Calculated properties

O6 Pb1 Sr2 Zr1 in P4/mmm, no. 123; GGA-PBE; mass density: 6.273 g/cc; nearest-neighbor distance averaged over all atoms: 2.269 angstrom; unit cell dimension a: 4.232 angstrom; unit-cell parameter c: 8.419 angstrom; ⟨d$_{NN}$⟩ (Pb site, 6-fold coordination): 2.128 angstrom
C1 Ge3 in Cm, no. 8; GGA-PBEsol; calculated band gap: 0.00 eV
tetragonal SrSnO3 in I4/mcm; PBE+D3 (remark: doubtful: it includes the strain energy of another functional's geometry); relative energy vs. the Pm-3m polymorph: -47.08 meV atom⁻¹
zincblende copper monochloride, uniaxial strain ε = +3% along [110]; PET-OMAD-S+D3(BJ) (machine-learned potential); average volume per atom: 17.9 Å³/atom [experimental value: unstrained CuCl (F-43m): volume 19.90 Å³/atom (diffraction)]
halite (common salt); GGA-PBE; calculated band gap: 5.00 eV [experimental value: band gap 9.0 eV]
As1 B1 Ga1 Sb1 in R3m, no. 160; PET-OMat-S (machine-learned potential) (remark: without LO-TO splitting); highest optical phonon frequency at Γ: 582 1/cm
Hf9 S1 W4 in P6$_{3}$/mmc, no. 194, ε$_{biax}$ = +2% in the (0001) plane; MACE-MPA-0 (machine-learned potential); E(ε) − E(0): 9.347 meV atom⁻¹; average in-plane stress (σ$_{xx}$ + σ$_{yy}$)/2 (tensile > 0): 3.821 GPa
Cd2 Se1 Te1 in P3m1, no. 156; MACE-MPA-0 (machine-learned potential); incompressibility: 36 GPa
BaNbS3 in P63/mmc; GGA-PBEsol; average volume per atom: 22.4 Å³/atom
Co2 Si2 Zr1 in I4/mmm, no. 139, ε$_{biax}$ = -1.5% in the (001) plane; GGA-PBEsol; out-of-plane strain ε$_{⊥}$ for the (001) orientation: 1.112 %
Co1 Fe1 Se1 Te1 in Pmm2, no. 25; rev-vdW-DF2; unit cell dimension a: 3.715 angstrom; b: 3.723 angstrom; unit-cell parameter c: 5.656 angstrom; mass density: 6.822 g/cc; nearest-neighbor distance averaged over all atoms: 2.334 angstrom; min. Te–1NN distance: 2.465 angstrom
Mo1 W2 in P-3m1, no. 164, ε$_{biax}$ = +0.75% in the (0001) plane; PET-MAD-S 1.6 (machine-learned potential) (remark: without LO-TO splitting); highest optical phonon frequency at Γ: 198 1/cm
MgHgSe2 in R3m, -1.6% biaxial strain in the (0001) plane; GGA-PBE; unit cell dimension a: 4.282 angstrom; unit-cell parameter c: 21.35 angstrom; mass density: 5.625 g/cc; nearest-neighbor distance averaged over all atoms: 2.618 angstrom; min. Se–1NN distance: 2.596 angstrom; maximum first-shell Se–neighbour separation r$_{max}$: 2.694 angstrom
In2Ga3AlN6 in Pm, -0.75% biaxial strain in the (001) plane; HSE06@PBE; calculated band gap: 1.60 eV
indium(II) selenide (InSe), 2D sheet, under an in-plane biaxial strain of +0.75%; GGA-PBE; directional harmonic mean hole mass ⟨1/m$_{h}$*⟩⁻¹: 3.267 mₑ; E(ε) − E(0): 0.774 meV atom⁻¹; average in-plane stress (tensile positive): 0.451 N/m
Co2 Ga2 O8 Si1 in C2/m, no. 12; r²SCAN; net magnetic moment μ: 0.00 μB per atom
TaNbO5 in Pmc21, -0.75% biaxial strain in the (001) plane; r²SCAN; E(ε) − E(0): 1.087 meV atom⁻¹; average in-plane stress (σ$_{xx}$ + σ$_{yy}$)/2 (tensile > 0): -0.631 GPa
CdHgS2 in P3m1; HSE; calculated band gap: 1.17 eV
Ag1 In1 in C2/m, no. 12, ε$_{biax}$ = -1.5% in the (001) plane; r²SCAN; average volume per atom: 20.7 Å³/atom
Ag1 Ga1 Sn1 in I4mm, no. 107, ε$_{biax}$ = +2% in the (001) plane; PBE+D3(BJ) (remark: doubtful); mean Fermi speed: 10.94 10⁵ m/s
Si2 Ta1 Zr1 in Pmmm, no. 47; GGA-PBE (remark: doubtful: it includes the strain energy of another functional's geometry); enthalpy of formation: -0.35 eV per atom
cubic ZrO2 in Fm-3m; GW (G0W0 from PBE); calculated min. direct gap: 5.085 eV [experimental value: ZrO2 (monoclinic, P21/c): smallest direct gap 5.3 eV (electron energy loss spectroscopy)]
As1 In4 P2 Sb1 in P-4m2, no. 115; r²SCAN; minimum optical phonon frequency ω$_{min}$ at the Γ point (imaginary modes negative): 42.37 1/cm
Cd3 In2 O6 in R3m, no. 160; GGA-PBEsol; average volume per atom: 15.0 Å³/atom